Within rev-vdW-DF2, InGa2As3 (indium gallium arsenide) (Imm2) (+1% biaxial strain in the (010) plane) is found to have an energy relative to the unstrained structure of 1.714 meV atom⁻¹ and an average in-plane stress (tensile positive) of 1.120 GPa. A two-dimensional crystal of NiO2 (nickel oxide) (-1.5% biaxial strain in its plane) was studied in HSE06 hybrid DFT (remark: doubtful: the step to a band edge, which was taken from another method's bands, may not hold here), where its calculated smallest valence-to-conduction band gap at the same k-point equals 3.394 eV. Within DFT-LDA, zinc blende MgTe is found to have a density of 3.906 g/cm³, an average nearest-neighbor distance ⟨d_NN⟩ of 2.758 angstrom, a lattice parameter along the a axis of 6.369 angstrom and an avg. NN distance at the Mg site (4 neighbors) of 2.758 angstrom. Measurements on it find a = 6.42 Å (zincblende). Measurements on MgTe (wurtzite, P63mc) find a density of 3.85 g/cm³. Cs3AuSe (cesium gold selenide) (P6_3/mmc) was studied in PET-OMAD-S (machine-learned potential) (remark: without LO-TO splitting), where its highest optical phonon frequency at Γ equals 149 cm^-1. Within DFT (PBEsol), BaGa2ZrO6 (P4/mmm) is found to have a calculated band-gap energy of 1.56 eV. KO4I (I4_1/a) was studied in DFT (PBEsol) (remark: without LO-TO splitting), where its highest optical phonon frequency at Γ equals 825 cm^-1. Hf4VN3 (hafnium vanadium nitride) (P6_3/mmc) was studied in PET-OMat-S (machine-learned potential), where its G_VRH equals 82.02 GPa, its modulus of elasticity (Hill average) equals 212.9 GPa, its stiffness matrix element C11 equals 299.8 GPa, its stiffness matrix element C12 equals 138.9 GPa, its stiffness matrix element C13 equals 105.9 GPa and its stiffness matrix element C33 equals 283.1 GPa. Within DFT (PBE), GaAlNP (Pmm2) (+1% biaxial strain in the (010) plane) (remark: doubtful) is found to have a density of states within about 0.2 eV of the Fermi energy of 0.035 states/eV per atom. Within DFT (PBE), Mg2Cd2Se3Te (Cm) is found to have a G_VRH of 14.79 GPa, a modulus of elasticity (Hill average) of 39.70 GPa, a ν_H of 0.342, a polycrystalline longitudinal sound velocity of 3.731 km s⁻¹ and a shear sound speed (polycrystalline) of 1.829 km s⁻¹. Within DFT (PBEsol), Nb2MoN3 (niobium molybdenum nitride) (P-6m2) (+1.5% uniaxial strain along [1-100]) is found to have a density of states within about 0.4 eV of the Fermi energy of 0.367 states/eV per atom, an energy relative to the unstrained structure of 3.484 meV atom⁻¹ and a uniaxial stress (tension positive) of 7.261 GPa. K2PtC2 (P-3m1) was studied in optB88-vdW (remark: without LO-TO splitting), where its highest optical phonon frequency at Γ equals 1803 cm^-1. Experiment gives it a highest zone-centre phonon of 1840 cm⁻¹ (powder, Raman). A two-dimensional crystal of MoSSe (+2% biaxial strain in its plane) was studied in PET-OMAD-S (machine-learned potential), where its energy relative to the unstrained structure equals 11.20 meV atom⁻¹ and its mean in-plane 2D stress (positive = tensile) equals 2.904 N/m. PtNi3GeSi3 (Pm) (-3% uniaxial strain along [001]) was studied in DFT (PBE), where its lattice parameter along the a axis equals 5.353 angstrom, its lattice parameter b equals 3.516 angstrom, its length of lattice vector c equals 5.651 angstrom, its density equals 8.245 g/cm³, its average nearest-neighbor distance ⟨d_NN⟩ equals 2.334 angstrom and its shortest bond length from Ge to its first coordination sphere equals 2.320 angstrom. Ni4GeSi3 (R3) (+2.4% uniaxial strain along [1-100]) was studied in DFT-LDA, where its V/N equals 11.4 Å³ per atom. MnZn intermetallic (Pm-3m) was studied in WC, where its V/N equals 12.7 Å³ per atom. When MnZn (Pm-3m) is measured, the volume is 14.47 Å³/atom (diffraction). Within r2SCAN meta-GGA, Mn2SSe (R-3m) (+1.5% biaxial strain in the (0001) plane) is found to have a net magnetization of 0.00 μB per atom.